Calculated properties

* PdPtGeSi (Pmc21), 1 + 1 superlattice: r²SCAN cell volume per atom 15.7 Å³ per atom
* CuAu-I-type Ga₂SbAs, 1 + 1 superlattice: PET-OMAD-S (machine-learned potential) cell volume per atom 25.5 Å³ per atom
* MgGeAsP (I2₁2₁2₁, no. 24), 1 + 1 superlattice: PBE cell volume per atom 24.3 Å³ per atom
* simple hexagonal Sn: SevenNet-0 (machine-learned potential) cell volume per atom 28.8 Å³ per atom; vs expt.: Sn (I41/amd): volume = 27.05 Å³/atom (diffraction)
* Ta₂LaCeSe₂ (P4mm, no. 99): LDA cell volume per atom 24.3 Å³ per atom
* CoPd₃S₂Te₂ (P3m1, no. 156): PET-OMat-S (machine-learned potential) cell volume per atom 18.3 Å³ per atom
* BInP2 (P-4m2): PBE cell volume per atom 18.1 Å³ per atom
* Pb₂TlKI₆ (C2/m, no. 12), 2 + 2 superlattice: MACE-MPA-0 (machine-learned potential) cell volume per atom 44.2 Å³ per atom
* cubic perovskite TiSrO₃: PET-MAD-S 1.6+D3(BJ) (machine-learned potential) cell volume per atom 11.8 Å³ per atom; vs expt.: volume = 11.91 Å³/atom (diffraction)
* Al₄SbAsBi₂ (P-4m2, no. 115), 3 + 3 superlattice: PBEsol cell volume per atom 28.8 Å³ per atom
* VAl₂SbO₈ (P3m1, no. 156), 2 + 2 superlattice: PBE cell volume per atom 22.8 Å³ per atom
* YAlO₃ (R-3c, no. 167): MACE-MPA-0 (machine-learned potential) cell volume per atom 10.4 Å³ per atom; vs expt.: YAlO3 (P63/mmc): volume = 12.34 Å³/atom (diffraction)
* WMoZr₂N₄ (P-6m2, no. 187), 1 + 1 superlattice: PW91 cell volume per atom 12.9 Å³ per atom
* PdCuAu (P2/c, no. 13), 2 + 2 superlattice: EAM (force field) cell volume per atom 14.7 Å³ per atom
* Ga₄PAsBiSb (Cm, no. 8), 1 + 1 superlattice: PBEsol cell volume per atom 25.6 Å³ per atom
* SnHfGeSiO₈ (P2, no. 3), 2 + 2 superlattice: PBEsol cell volume per atom 10.0 Å³ per atom
* Cd₃Zn₃S₂Se₂Te₂ (Pc, no. 7), 2 + 2 superlattice: Stillinger-Weber (force field) cell volume per atom 26.0 Å³ per atom
* TaNbCN (Pmm2), 3 + 3 superlattice: MACE-MPA-0 (machine-learned potential) cell volume per atom 11.3 Å³ per atom
* Zn₂AuPtY₂ (P4mm, no. 99), 2 + 2 superlattice: PET-OMAD-S (machine-learned potential) cell volume per atom 19.1 Å³ per atom
* NiPt2 (Fm-3m): MACE-MPA-0 (machine-learned potential) cell volume per atom 16.0 Å³ per atom
* PbSnTa₂S₄ (P-6m2, no. 187), 2 + 2 superlattice: PET-MAD-S 1.6 (machine-learned potential) cell volume per atom 21.6 Å³ per atom
* CuCoTi₂ (P4/nmm, no. 129): EAM (force field) cell volume per atom 14.5 Å³ per atom
* ZnCdO₂ (Pmc2₁, no. 26): PBEsol cell volume per atom 13.9 Å³ per atom
* InAlCd₂Cu₂Mn₂ (P4mm, no. 99), 1 + 1 superlattice: SevenNet-l3i5 (machine-learned potential) cell volume per atom 16.0 Å³ per atom
* CrWN₂ (P6₃/mmc, no. 194): MACE-MPA-0 (machine-learned potential) cell volume per atom 9.4 Å³ per atom
* MnFe2Co (Pmmm): MEAM (force field) cell volume per atom 11.6 Å³ per atom
* AlGaB4N6 (Pm), 2 + 2 superlattice: MACE-MPA-0 (machine-learned potential) cell volume per atom 7.6 Å³ per atom
* InGa₂N₃ (P3m1, no. 156): SevenNet-l3i5+D3(BJ) (machine-learned potential) cell volume per atom 12.9 Å³ per atom
* CdPb₃Se₄ (C2/m, no. 12): PBEsol cell volume per atom 26.8 Å³ per atom
* Rh₂SiGe (P2₁/c, no. 14), 2 + 2 superlattice: PBEsol cell volume per atom 14.2 Å³ per atom
* Ga₄PAsSb₂ (Cm, no. 8): PET-OMat-S (machine-learned potential) cell volume per atom 26.1 Å³ per atom
* NiCoRhRu (Pc, no. 7), 2 + 2 superlattice: PET-OMat-S (machine-learned potential) cell volume per atom 12.6 Å³ per atom